{"formula": "orthorhombic BiSeI", "sg": "Pnma, orthorhombic", "xc": "optB86b-vdW", "volume [Å³/atom]": 32.8, "experiment": "volume = 32.34 Å³/atom (293 K, diffraction)"}
{"formula": "orthorhombic Na₂Ga₂GeS₆", "sg": "Fdd2, orthorhombic", "xc": "vdW-DF-cx", "volume [Å³/atom]": 23.4, "experiment": "volume = 23.31 Å³/atom (293 K, diffraction)"}